Calculated properties

1. Fr2AgGaF6 (space group Fm-3m), +0.75% biaxial strain in the (111) plane: PET-MAD-S 1.6 (machine-learned potential) lowest optical-branch frequency at the BZ center (negative for an imaginary mode) 62.92 1/cm
2. Ga2SeS (space group R3m): LDA average volume per atom 22.1 Å^3/atom
3. half-Heusler TaRuSb: HSE06 theoretical direct band gap 2.615 eV
4. orthorhombic Al3 Ga1 In1 Sb5 (space group Imm2): r2SCAN+SOC theoretical Eg 0.76 eV
5. orthorhombic Ge1 Pd1 Si1 (space group Pmn2_1): HSE06 average volume per atom 16.5 Å^3/atom
6. trigonal Cu1 In1 Ni2 Sb1 (space group P3m1): PET-OMat-S (machine-learned potential) ΔHf -0.10 eV/atom
7. Cu2SiS3 (space group Cmc21): r²SCAN theoretical direct band gap 1.759 eV [expt.: Cu2SiS3 (Cc): band gap = 2.56 eV (powder)]
8. orthorhombic As1 In4 N2 Sb1 (space group Pmm2): r²SCAN ΔHf 0.08 eV/atom
9. orthorhombic Cd1 Se1 Sn1 Te1 (space group Pmc2_1): rVV10 bulk modulus K 29 GPa
10. alpha-Bi2SeO5 (space group Aem2), uniaxial strain ∥ [001]: +1.6%, transverse dimensions constant: N12 theoretical Eg 3.11 eV
11. rhombohedral Ag2 Ni3 Sn2 (space group R-3m): PBEsol C33 185.0 GPa, C44 27.40 GPa, Poisson's ratio (Voigt–Reuss–Hill average) 0.369, longitudinal sound speed in the polycrystalline material 4.312 km/s, polycrystalline transverse sound velocity 1.963 km/s, ΘD (elastic) 264.9 K
12. NbCuNi6 (space group Cmmm): HSE12 DOS within ~0.2 eV of EF 0.274 states/eV per atom
13. cubic La3 O1 Sn1 (space group Pm-3m), under biaxial strain of -1.6% in the (001) plane: LDA lowest optical-branch frequency at the BZ center (negative for an imaginary mode) 97.21 1/cm
14. orthorhombic Au3 Ba2 Pb1 (space group Pmm2), constrained to the Ba2Au3Ge lattice: BLYP DOS within ~0.2 eV of EF 0.569 states/eV per atom
15. Ta3Nb (space group Fm-3m): HSE06 (remark: doubtful: it includes the strain energy of another functional's geometry) ΔHf 0.00 eV/atom
16. rhombohedral Ag1 Cu1 F6 (space group R-3), under biaxial strain of -1.2% in the (11-20) plane: PBEsol+U (remark: doubtful: a missing or small moment may come from starting with too little spin, or none) net spin moment 0.00 μB per atom